{"compound": "ordered Zn0.5Cd0.5SnP1.5As0.5", "space_group": "P1", "system": "-1% isotropic strain within the (001) plane", "method": "LDA+U", "theoretical band gap [eV]": 0.30}
{"compound": "AgNb3O8", "space_group": "C2/c", "method": "DD-r2SCANH", "theoretical band gap [eV]": 3.30}
{"compound": "LiGaSSe", "space_group": "Cm", "method": "HSE06+D3(BJ)", "theoretical band gap [eV]": 1.62}
{"compound": "ordered Mg0.25Hg0.75O", "space_group": "P-4m2", "method": "HSE06", "theoretical band gap [eV]": 0.00}
{"compound": "In6P5Sb", "space_group": "P3m1", "method": "rev-vdW-DF2", "theoretical band gap [eV]": 0.00, "measured": "In6P5Sb (alloy, F-43m): band gap 1.03 eV (film, 10 K, fit to optical absorption spectrum)"}
{"compound": "ordered Ba0.5Ca0.5Te", "space_group": "R3m", "system": "constrained to the BaSrTe2 lattice", "method": "HSE06", "theoretical band gap [eV]": 2.47}
{"compound": "InGaP2", "space_group": "P3m1", "method": "DD-r2SCANH", "theoretical band gap [eV]": 1.48, "measured": "InGaP2 (phase not stated): band gap 1.83 eV (p-type layer in tandem cell)"}
{"compound": "Hf2V3Ni", "space_group": "R-3m", "system": "constrained to the Ta2V3Ni lattice", "method": "r2SCAN+rVV10", "theoretical band gap [eV]": 0.00}
{"compound": "Pt2AgAu", "space_group": "P2/m", "system": "+2% isotropic strain within the (001) plane", "method": "SOGGA", "theoretical band gap [eV]": 0.00}
{"compound": "ScCdInO4", "space_group": "R3m", "method": "SCAN0", "theoretical band gap [eV]": 3.66}
{"compound": "MgTe", "space_group": "R-3m", "system": "uniaxial strain ε = -2% along [11-20]", "method": "HSE06+D3(BJ)", "theoretical band gap [eV]": 2.79, "measured": "unstrained MgTe (phase not stated): band gap 3.6 eV"}
{"compound": "anatase-type ZrO2", "space_group": "I41/amd", "method": "LDA", "theoretical band gap [eV]": 3.84, "measured": "ZrO2 (phase not stated): band gap 5.8 eV (gate oxide)"}
{"compound": "Sr2Al2Si2P5N", "space_group": "P1", "method": "HSE06", "theoretical band gap [eV]": 1.97}
{"compound": "AlGaZnO4", "space_group": "R3m", "method": "PBEsol", "theoretical band gap [eV]": 1.90}
{"compound": "FrRbAg2Te2", "space_group": "C2/m", "method": "HSEsol", "theoretical band gap [eV]": 1.19}
{"compound": "WMo", "space_group": "Cmmm", "method": "GAM", "theoretical band gap [eV]": 0.00}
{"compound": "ordered Sr0.75Ca0.25S", "space_group": "Cmmm", "method": "r2SCAN", "theoretical band gap [eV]": 2.86}
{"compound": "BeGeN2", "space_group": "I-42d", "method": "PBEsol", "theoretical band gap [eV]": 3.12, "measured": "BeGeN2 (Pmc21): band gap 4.9 eV (powder, diffuse reflectance)"}
{"compound": "K4SeSO6", "space_group": "P3m1", "method": "HSE06", "theoretical band gap [eV]": 5.76}
{"compound": "Pd5Sn7", "space_group": "I4mm", "system": "uniaxial strain ε = -3% along [100]", "method": "r2SCAN", "theoretical band gap [eV]": 0.00}
{"compound": "Si7C", "space_group": "Pmm2", "system": "constrained to the Ge7C lattice", "method": "HSE06", "theoretical band gap [eV]": 0.42}
{"compound": "Sc2Sn", "space_group": "P63/mmc", "system": "constrained to the Ti2Sn lattice", "method": "HSE06", "theoretical band gap [eV]": 0.00}
{"compound": "ZnAl2Te4", "space_group": "P-42m", "method": "GW (G0W0@HSE06)", "theoretical band gap [eV]": 2.62}
{"compound": "SrH2CaO2BrCl", "space_group": "Cm", "system": "on the lattice of SrH2PbO2BrCl", "method": "DD-r2SCANH", "theoretical band gap [eV]": 7.48}